First-principles data

Task: estimate the r²SCAN result for the (100) surface of KBaB6Se (C2221) (remark: may be polar).
Answer: surface formation energy 0.60 J/m^2

Task: estimate the r²SCAN result for N3 O1 Y4 (P4/mmm).
Answer: formation energy per atom -2.29 eV per atom

Task: estimate the r2SCAN+rVV10 result for K3InSb2 (P21/c).
Answer: bulk modulus 22 GPa

Task: estimate the r²SCAN result for Ag1 Mn2 Rh1 (P4/mmm).
Answer: magnetic moment per atom 0.00 μB per atom

Task: estimate the r2SCAN+rVV10 result for Sb2Se3 (diantimony triselenide) (P21/m).
Answer: volume per atom 28.6 Å^3/atom
In experiments on Sb2Se3 (Pnma), the volume is 26.92 Å³/atom (diffraction).

Q: What does r2SCAN+D4 give for Ac3 C12 Ge2 (P-3m1)?
A: The calculated density is 6.16 g cm⁻³, the decomposition energy (negative if stable) is 35 meV atom⁻¹ and the DOS at the Fermi level is 0.28 per eV per atom.

Task: estimate the r²SCAN result for Hf3 Lu6 N10 (C2/m).
Answer: elastic shear modulus 141 GPa and modulus of elasticity in tension 338 GPa

Q: What does r²SCAN give for C1 N1 Th1 (C2/m)?
A: The calculated density is 8.38 g cm⁻³, the decomposition energy (negative if stable) is 31 meV atom⁻¹ and the cohesive energy (E_coh) is 7.26 eV per atom.

Task: estimate the r²SCAN result for C2 Ga1 In2 Ti4 (P63/mmc).
Answer: volume per atom 15.2 Å^3/atom

Q: What does r²SCAN give for the (001) surface of Pb5Bi21MnThTe20Se4S4 (Cm) (remark: on the S side of (001), O next to Th, H to S)?
A: The ΔE‡_diss from H2O(g) (r²SCAN) is 0.03 eV, the energy barrier for H2O dissociation from the molecularly adsorbed state (r²SCAN) is 0.73 eV, the r2SCAN saddle-point energy for H2O dissociation is 0.03 eV and the H2O dissociated-state energy with the fragments next to each other (r2SCAN meta-GGA) is -0.18 eV.

Q: What does r²SCAN give for B3 Ti2 (Cmcm)?
A: The calculated density is 4.56 g cm⁻³, the decomposition energy (negative if stable) is 1 meV atom⁻¹, the cohesive energy (E_coh) is 6.60 eV per atom and the DOS at the Fermi level is 0.27 per eV per atom.

Q: What does r2SCAN+rVV10 give for Bi1 Ge1 Te3 (Cmc21)?
A: The magnetic moment per atom is 0.00 μB per atom.

Task: estimate the HSE result for Cs3Y6Sb2AsTe6 (P-31m).
Answer: calculated band gap in the presence of spin-orbit coupling 0.55 eV

Task: estimate the r2SCAN+rVV10 result for Os1 S1 Si1 (Pmn21) (elements: metals).
Answer: energy cost of the most favourable interchange of two atoms of different species 4.54 eV

Q: What does r2SCAN+rVV10 give for Ga1 N3 Sr3 (P21/c)?
A: The volume per atom is 17.1 Å^3/atom.
When Ga1 N3 Sr3 (P63/m) is measured, the volume is 19.25 Å³/atom (235 K, diffraction).

Q: What does r²SCAN give for As1 Co1 Nd1 O1 (P4/nmm)?
A: The elastic shear modulus is 54 GPa and the modulus of elasticity in tension is 138 GPa.

Task: estimate the the study of doping limits (r2SCAN, against HSE06's band edges) result for chalcopyrite CdSiAs2 (I-42d).
Answer: p-type dopability limit above the valence band edge -0.35 eV and n-type doping limit (E_CBM − EF) 0.03 eV

Q: What does r²SCAN give for monazite-type neodymium orthoarsenate?
A: The formation energy per atom is -2.56 eV per atom.

Q: What does r²SCAN give for Al1 Ca1 Ge1 N3 (Cc)?
A: The volume per atom is 12.5 Å^3/atom.

Q: What does r²SCAN give for the (201) surface of Hf2FeIr5B2 (P4/mbm)?
A: The electron work function is 4.47 eV.

Q: What does r²SCAN give for Dy1 Ru1 Si2 (Pbcm)?
A: The bulk modulus is 143 GPa.

Task: estimate the r²SCAN result for NbO-type molybdenum mononitride.
Answer: bulk modulus 333 GPa
In experiments on MoN (P63mc), the bulk modulus is 345 GPa (powder, synchrotron X-ray diffraction in a diamond anvil cell).

Task: estimate the r²SCAN result for Tl2MoO4 (thallous molybdate) (C2).
Answer: bulk modulus 23 GPa

Task: estimate the r2SCAN, against HSE06's band edges result for interstitial hydrogen (H_i) in ordered CuGa0.5Al0.5Te2 (I-4).
Answer: donor ionization energy ΔED from the conduction band edge 0.94 eV, acceptor level position above Ev 0.62 eV, trap depth of the deepest defect level, relative to the nearest band edge 0.62 eV and formation energy of interstitial H⁺ with the Fermi level at the valence band maximum 1.37 eV

Task: estimate the r2SCAN+rVV10 result for Ga2 Ge2 N2 Na1 Th2 (0001) (P-3m1).
Answer: surface formation energy 0.33 J/m^2

Q: What does r²SCAN give for Na1 S10 V8 (Pm) (remark: the magnetic order is undecided)?
A: The maximum on-site magnetic moment is 2.17 Bohr magnetons, the saturation magnetization is 0.04 T and the absolute spin polarisation at the Fermi level is 67 %.

Task: estimate the r²SCAN result for Hf4 Sc18 Zn41 (P3).
Answer: bulk modulus 90 GPa

Q: What does r2SCAN+U give for B2 Fe1 Hf1 O6 (P-1) (remark: the magnetic order is undecided)?
A: The magnetic moment per atom is 0.00 μB per atom.

Q: What does HSE give for O6 V5 (C2/c)?
A: The volume per atom is 10.2 Å^3/atom.

Q: What does r²SCAN give for Ge1 Sb1 Sc1 (P4/nmm)?
A: The bulk modulus is 82 GPa.

Task: estimate the LDA result for Hf1 Pt5 Sn1 (P4/mmm).
Answer: calculated density 17.91 g cm⁻³, decomposition energy (negative if stable) 30 meV atom⁻¹ and DOS at the Fermi level 0.08 per eV per atom

Q: What does r²SCAN give for Rh1 Te4 Ti2 (001) (C2/m)?
A: The electron work function is 4.82 eV.